Computed values

compound, symmetry, system, theory, remark, result, measured
hydroxylated α-Al2O3(0001) with 15.3 bridging OH/nm², -, "reaction O-H* + Hf(OtBu)4 → O-Hf(OtBu)3* + tBuOH (first ligand exchange), cell cross-section 1.37 nm² parallel to the surface", r²SCAN+rVV10, this method missed its lab check on barriers; crowded by its periodic images, "energy barrier measured from the adsorbed state 0.40 eV; TS energy vs. separated reactants -1.39 eV; Ea,rev (from adsorbed products) 0.61 eV", -
a single Rh adatom on Ti(0001), -, -, PBEsol, the same calculation in r2SCAN+rVV10 missed its lab check on barriers; the program warned about an electronic state, lowest-barrier direction's hop activation energy 0.313 eV, -
"bare, unpassivated (001) surface of the C54 polymorph of TiSi2", -, "surface Ti atom (bonded to 8 Si, and to Cl of the adsorbate; 0.1 Å above the adsorbate-free surface's top heavy atom; one of 2 alike) beside intact adsorbed ZrCl4, adsorbate coverage of 0.64 per nm²", RPBE ΔSCF on r²SCAN+rVV10 geometries, "its lab check passed, but had no case like this; the thin slab distorts; the surface is metastable, as it has a lower form; partly dissociated, with a bond stretched by over 18%", ΔBE(Ti 2p3/2) vs. the substrate peak 0.69 eV, -
baddeleyite (ZrO2), -, substitutional cerium impurity at the zirconium site, HSE06, the carriers may be the host's own; a charge may not be stable; not checked against measurements, highest stable charge q 2 e, -
hexagonal Ti5Si3, No. 193, -, rev-vdW-DF2, -, average volume per atom 15 Å^3/atom, volume = 15.57 Å³/atom (diffraction)
zinc-blende GaAs, F-43m, "C on As's site next to interstitial H, charge 0", r²SCAN, "such values missed their lab check, which had only other elements; one k-point can split like atoms by about 0.3 eV", "initial-state EB(defective) − EB(pristine) for Ga 2p, averaged over 3 atoms 2.2 Å from the defect center -0.21 eV; ΔEB(Ga 2p) w.r.t. perfect bulk (initial-state approx., 1 atom, 2.7 Å from defect center) 0.68 eV", -
(101) face of α-cristobalite SiO2 bearing 2.4 –OSi(CH3)3 and 2.4 –OH groups per square nanometer, -, "band of the antisymmetric Si-O stretch of O bonded to two Si (the lower in wavenumber of 2 such; 3 modes per cell), cell covering 1.6 square nanometres", r²SCAN+rVV10, such values missed their lab check in r2SCAN+rVV10; one of several forms of this termination, intensity-weighted average harmonic wavenumber 1071 cm⁻¹; ν̃_harm with H replaced by ²H 1077 cm⁻¹, -
first transition state in the aqueous cleavage of the Si-C bond of Si(OH)2-CH2 in the ring Si(OH)2CH2(SiH2CH2)2 (a cluster model of SiC or SiCO) by F⁻, -, "3 further explicit waters, etchant at 1 mol/L, associative path; at this point: Si-F forms", B3LYP-D4/C-PCM, -, "silicon–carbon separation along the bond to the leaving group 1.867 angstrom; unsigned wavenumber of the imaginary mode 126 cm⁻¹; r(Si–F, forming) 2.282 angstrom; angle θ between the incipient bond and the bond to the leaving group (LG) 81 degrees", -
reaction Nb(CH3O)5(g) + Si2Cl6(g) + 1/2 H2(g) → NbSi2(s) + 5 HCHO(g) + 6 HCl(g), -, -, CCSD(T) with measured sublimation enthalpies and rev-vdW-DF2's formation energy of the solid, -, ΔH_rxn(298 K) 10.06 eV, -
2H-WSe2 (P63/mmc) with Re on 4.17% of the W sites (6.7×10²⁰ cm⁻³), -, "bulk layered crystal, periodic array of neutral dopants, at the undoped r2SCAN+rVV10 lattice, site symmetry mm2, no spin-orbit coupling", TASK on r²SCAN+rVV10 geometries, "not checked against measurements; another form is close in energy, and other methods may prefer it", calculated mean energy of the majority-spin Re d level in the gap (above the valence band edge) 0.94 eV; calculated bottom of the majority-spin Re d level in the gap (above the valence band edge) 0.73 eV; calculated top of the majority-spin Re d level in the gap (above the valence band edge) 1.03 eV; filling of the majority-spin Re d level in the gap 100 %; share on Re of the majority-spin Re d level in the gap 33 %, -
gas-phase ion-pair formation e⁻ + Mo(NtBu)2(OH)2 → Mo(NtBu)(OH)2⁻ + NtBu⁺ (rearranged) + e⁻, -, -, ωB97M-V//ωB97X-D3(BJ), not checked against measurements, 0 K thermochemical limit for the reaction 9.45 eV, -
β-Si3N4, -, "nitrogen-on-silicon antisite, charge -2, C1 symmetry, atom: the defect's N, with 2 N as neighbours", r²SCAN, "the defect has a further local mode, which wasn't calculated", bond angle N-N-N 117 degrees, -
melt-quenched amorphous InGaZnO4 (quench rate 3 K/ps), -, "O atom (bonded to 3 In and 1 Ga at 1.89 to 2.30 Å), undefected host, quenched structure no. 5", r²SCAN, such values missed their lab check; a learned potential made the glass, C_Q (e²qQ/h) of ¹⁷O -2.04 MHz; quadrupolar asymmetry parameter ηQ 0.58, -
self-trapped-hole peroxide center with net charge +2 in amorphous In-Ga mixed oxide ([In]:[Ga] = 2:1), -, "localized within a few Å of an O site at the valence band maximum, originally coordinated by three In at 2.06, 2.10 and 2.28 Å", HSE06, "a learned potential made the glass; not checked against measurements, and a related check on crystals missed; a single hole may be bound too weakly; one site in one model", effective electron correlation energy (U) -0.48 eV, -
amorphous HfO2 with 6.7 OH per nm², -, "surface O atom (bonded to 2 Hf; accepting an H bond from N; 1.4 Å below the adsorbate-free surface's top heavy atom) beside reacted Zr(NMe2)4 (turned into C8H25N4Zr (with H from the slab, on Hf and O)), coverage 0.84 per nm²", r²SCAN ΔSCF on r²SCAN+rVV10 geometries, "its lab check passed, but had no case like this; one small patch, and a learned potential made the glass; other products may be lower", "O 1s core ionization energy (relative to the vacuum level of the surface with no adsorbate, calibrated using one experimental peak) 534.21 eV; ΔBE(O 1s) vs. the substrate peak -0.13 eV; initial-state term of ΔEB(O 1s) relative to the substrate line -0.17 eV; O 1s core-level shift from the substrate line (final-state part only) 0.04 eV", -
the gas-phase dissociative electron attachment e⁻ + ReO2Me → ReO2 + CH3⁻, -, -, r²SCAN-D4//ωB97X-D3(BJ), not checked against measurements, 0 K thermochemical limit for the reaction 3.41 eV, -
cubic TiN, No. 225, "uniaxial tension along [100] superimposed on a constant hydrostatic tensile stress of 2 GPa, other stress components relaxed, stress and strain relative to the hydrostatic state", r²SCAN, past the first instability in r2SCAN, "lowest phonon frequency at 10% tensile strain (small-supercell wavevectors, translational modes excluded, negative if imaginary) -2.90 THz; lowest phonon frequency at 12.5% tensile strain (small-supercell wavevectors, translational modes excluded, negative if imaginary) -6.30 THz", -
"GaN(10-10), with one NH2 on each top Ga and one H on each top N", -, "band of the scissor of NH2 bonded to Ga (6 modes per cell), 1.0 nm² cell", r²SCAN+rVV10, -, harmonic vibrational frequency of the band's lowest mode 1554 cm⁻¹; max. harmonic freq. in the band 1599 cm⁻¹, -
W(CO)4⁻ formation from gaseous W(CO)4(OH2) by electron-induced dipolar dissociation with loss of H2O⁺, -, -, r²SCAN-D4//ωB97X-D3(BJ), not checked against measurements, 0 K thermochemical limit for the reaction 11.38 eV, -
an O vacancy near the interface of HfO2/SiO2 on Si(001), -, "1.3 Å into the amorphous SiO2 from interface 4, the lower (001) face of Si against SiO2, at a site bonded to 2 Si", TASK, one site in one model; one charge is only metastable; the same calculation in HSE06 missed its lab check, energy of the +2/+1 charge transition level above the valence-band maximum of silicon -0.14 eV; energy of the +2/0 charge transition level above the valence-band maximum of silicon -0.75 eV; energy of the +1/0 charge transition level above the valence-band maximum of silicon -1.35 eV, -
an isolated pair of neutral K and Ag atoms, -, "lowest electronic state found, positive if the Ag end is positive", scalar-relativistic r²SCAN, -, electric dipole moment μ(r = 1.2 Å) -4.37 D; electric dipole moment μ(r = 1.3 Å) -5.05 D; electric dipole moment μ(r = 1.4 Å) -5.48 D; electric dipole moment μ(r = 1.5 Å) -5.72 D; electric dipole moment μ(r = 1.6 Å) -5.86 D; electric dipole moment μ(r = 1.8 Å) -6.06 D, -
NO-covered Ni/Si-terminated NiSi(010) (b < a < c setting), -, 1.16 nm² of surface per periodic cell, harmonic free energies on rev-vdW-DF2, "not checked against measurements; rough, and ignores reactions", equilibrium surface coverage at 300 °C under 10 Pa of NO 5.2 per nm²; equilibrium surface coverage at 400 °C under 10 Pa of NO 4.3 per nm², -
Gd-doped polar orthorhombic HfO2 (Pca2₁) with Gd on 12.5% of cation sites and charge-compensating vacancies on 3.12% of O sites, -, "coherently strained (111) film, +2% biaxial, disorder represented by one Hf28Gd4O62 quasirandom cell, single ferroelectric domain, 1-axis long, 3-axis parallel to the fluorite-referenced polarization", PBEsol, not checked against measurements; functionals disagree widely, e33 -0.86 C/m², -
the gas-phase dissociative ionization e⁻ + V(CF3)Cl3 → V(CF3)Cl2⁺ (rearranged) + Cl + 2 e⁻, -, -, B2GP-PLYP-D3(BJ)//ωB97X-D3(BJ), not checked against measurements, 0 K thermochemical limit for the reaction 11.23 eV, -
OH⁻ attack on a SiH(SiH3)2-GeH3 cluster representing SiGe with Si–Ge bond rupture in aqueous medium, -, "microsolvated by 3 extra waters, 1 mol/L etchant, associative route", r²SCAN-D4/SMD//B3LYP-D4, this method missed its lab check; the change with temperature is unreliable; ωB97M-V's barriers for Ge and SiGe are far above those from measured etch rates, decadic logarithm of the Eyring–Polanyi rate per bond in s⁻¹ at 80 °C with etchant at 1 mol dm⁻³ 2.6, -
bare Cu2O(111), -, "ordered monolayer of the amine C12H27N (R-NH2 → RNH2*, R = dodecyl), 3.23 molecules per nm², 1 per cell", r²SCAN+rVV10 on rev-vdW-DF2 geometries, this kind of calculation missed its lab check; such changes were mostly too negative; a non-stoichiometric surface may be more stable; includes a rearrangement of the surface, "work function shift ΔΦ on coating (vacuum-level step, excluding band bending) -2.49 eV", -
"cleavage of bromine from surface-bound SiBrCl, with SiCl and Br both staying adsorbed, on TaSi2(10-12) terminated by silicon", -, -, rev-vdW-DF2, not checked against measurements, energy of reaction with all species adsorbed separately -0.84 eV, -
Al2O3/cation-terminated In0.5Ga0.5As(001), -, O atom (bonded to 3 Al at 1.77 to 2.12 Å; 2.8 Å from the defect's centre; 2.7 Å into the amorphous Al2O3 from the interface) at an O vacancy (charge 0; 3.3 Å into the amorphous Al2O3 from the interface) in a stack, r²SCAN ΔSCF on HSE06 geometries, atoms' shifts narrowly missed their lab check; one small model of the interface; the alloy is an ordered stand-in, ΔEB(O 1s) referenced to the average line position inside the a-Al2O3 layer without the defect -0.92 eV, -
gas-phase CH4 activation by PtCl2(CO)2 through oxidative addition to yield PtH(CH3)Cl2(CO)2, -, -, CCSD(T)//ωB97X-D3(BJ), the same calculation in ωB97M-V missed its lab check on transition metals' reaction enthalpies, enthalpy change from reactants to products at 298 K 131.0 kJ mol⁻¹, -
an extra Mg atom in hydrogenated amorphous silicon carbide (SiC:H) with 42% H, -, mean over cells' lowest sites, r²SCAN+rVV10 on r²SCAN geometries, not checked against measurements; the glass is a bond-switching model, transition level ε(2+/0) measured from the VBM 0.56 eV, -
N on O's site in amorphous In-Ga-Zn oxide (In:Ga:Zn = 2:1:3), -, "at an O site originally bonded to Zn at 1.98 Å, Zn at 2.08 Å, In at 2.17 Å, In at 2.22 Å", HSE06 (relaxed in HSE06), "a learned potential made the glass; not checked against measurements, and a related check on crystals missed; the RPA puts such levels lower in energy; one site in one model", transition level ε(1+/1−) measured down from the CBM 0.84 eV, -
gaseous B(SiH3)3, -, -, PBE0-D3(BJ), -, dipole moment 0.10 D; HOMO level -7.99 eV; calculated HOMO–LUMO gap 4.84 eV; E_ZPE 201.5 kJ mol⁻¹; standard-state entropy at 298 K 390 J/(mol K); strongest IR band position (harmonic) 875 cm⁻¹, -